DFT results

Q: What does HSE06 give for triclinic Hg4Zn4SeSTe6 (P1, no. 1) ((001) in-plane biaxial strain of +3.6%)?
A: The theoretical smallest direct gap is 0.419 eV.

Q: What does PBEsol give for chalcopyrite CuAlS2 (I-42d) (+4.5% shear strain between [100] and [001])?
A: The theoretical smallest direct gap is 1.651 eV.
Measurements on unstrained CuAlS2 (chalcopyrite, I-42d) find a band gap of 3.49 eV.

Q: What does HSE06+D3 give for rhombohedral Sb2Se2Te (R-3m, no. 166) ([0001] axis strained uniaxially by -2%)?
A: The theoretical smallest direct gap is 0.757 eV, the energy relative to the unstrained cell is 1.060 meV/atom and the uniaxial stress, positive in tension is -0.561 GPa.

Q: What does rVV10 give for hexagonal CHF3 (P6_3, no. 173) (at 3 GPa)?
A: The theoretical smallest direct gap is 9.594 eV.

Task: estimate the HSE06@PBE result for tetragonal K6ZnCdH10 (I-42m, no. 121) ((001) in-plane biaxial strain of -2%).
Answer: theoretical smallest direct gap 4.726 eV

Task: estimate the LDA result for triclinic tungsten sulfide tetrabromide (WSBr4) (P-1, no. 2) (at 0.5 GPa).
Answer: theoretical smallest direct gap 1.256 eV

Task: estimate the HSE06 result for rhombohedral BeHgZn2Se4 (R3m, no. 160).
Answer: theoretical smallest direct gap 1.416 eV and hole mass (harmonic mean over directions) 0.362 m_e

Task: estimate the r²SCAN+D3(BJ) result for monoclinic InAlTeSe2 (Cm, no. 8) (lattice fixed to that of InAlTeS2).
Answer: theoretical smallest direct gap 1.239 eV

Q: What does r2SCAN give for Sr2NbN3 (C2/c) (+1% biaxial strain in the (001) plane)?
A: The theoretical smallest direct gap is 2.759 eV.

Q: What does LDA give for monoclinic ruthenium(VIII) oxide (RuO4) (C2/c, no. 15) (uniaxial strain ∥ [100]: +1.5%, transverse dimensions constant)?
A: The theoretical smallest direct gap is 2.444 eV.

Task: estimate the HSE06+D3 result for As2S3 (P-1) (+2% biaxial strain in the (001) plane).
Answer: theoretical smallest direct gap 3.078 eV, energy relative to the unstrained cell 2.909 meV/atom and mean in-plane stress, positive in tension 0.933 GPa
When unstrained As2S3 (phase not stated) is measured, the smallest direct gap is 2.8 eV (single crystal, absorption).

Task: estimate the DD-RSH-CAM result for cubic potassium tantalum oxide (KTaO3) (Pm-3m, no. 221).
Answer: theoretical smallest direct gap 4.962 eV
In experiments on it, the smallest direct gap is 4.15 eV (295 K, spectroscopic ellipsometry).

Q: What does r²SCAN+D3(BJ) give for monoclinic C2Cl6Se (P2_1/m, no. 11) (at 3 GPa)?
A: The theoretical smallest direct gap is 1.722 eV.

Task: estimate the GW (G0W0@r²SCAN) result for rhombohedral Te2Se (R3m, no. 160) ((0001) in-plane biaxial strain of +1.2%).
Answer: theoretical smallest direct gap 0.934 eV

Task: estimate the PBEsol result for double perovskite NaLa2TaO6.
Answer: theoretical smallest direct gap 4.151 eV

Q: What does GW (G0W0@r²SCAN) give for tetragonal K2NaGeOF5 (I4mm, no. 107) ((110) in-plane biaxial strain of +2.25%)?
A: The theoretical smallest direct gap is 7.195 eV.

Q: What does r2SCAN give for tetragonal InScAl2N4 (I-4m2, no. 119)?
A: The theoretical smallest direct gap is 2.578 eV.

Q: What does HSEsol give for tetragonal calcium thioaluminate (CaAl2S4) (I422, no. 97) ([100] axis strained uniaxially by -0.8%)?
A: The theoretical smallest direct gap is 4.646 eV.
In experiments on unstrained CaAl2S4 (Fddd), the band gap is 4.83 eV (single crystal, 13 K, optical absorption).

Q: What does HSE06+D3 give for skippenite (Bi2Se2Te) ((11-20) in-plane biaxial strain of +3%)?
A: The theoretical smallest direct gap is 1.430 eV, the hole mass (harmonic mean over directions) is 0.457 m_e, the energy relative to the unstrained cell is 8.491 meV/atom and the mean in-plane stress, positive in tension is 1.349 GPa.
Measurements on unstrained Bi2Se2Te (alloy, R-3m) find a band gap of 0.25 eV (ARPES at 10-80 K).

Task: estimate the HSE06 result for orthorhombic ordered SrSe0.25Te0.75 (Cmmm, no. 65).
Answer: theoretical smallest direct gap 2.407 eV

Task: estimate the HSE06 result for rhombohedral Pb7SSe5Te (R3m, no. 160) ([0001] axis strained uniaxially by +3%).
Answer: theoretical smallest direct gap 0.882 eV

Q: What does HSE06+D3 give for γ-elemental nitrogen?
A: The theoretical smallest direct gap is 9.374 eV and the energy relative to the P63/mmc structure is -6.58 meV/atom.
Experiment gives N2 (Pa-3) an optical gap of 8.5 eV (film, 6 K, VUV absorption).

Task: estimate the PBEsol result for monoclinic CsK2TlCl4 (P2/m, no. 10) ((010) in-plane biaxial strain of +1.5%).
Answer: theoretical smallest direct gap 4.068 eV

Task: estimate the HSE06 result for cubic SrHfPb2O6 (F-43m, no. 216) (lattice fixed to that of CaHfPb2O6).
Answer: theoretical smallest direct gap 4.299 eV and median energy of the optical transitions 8.625 eV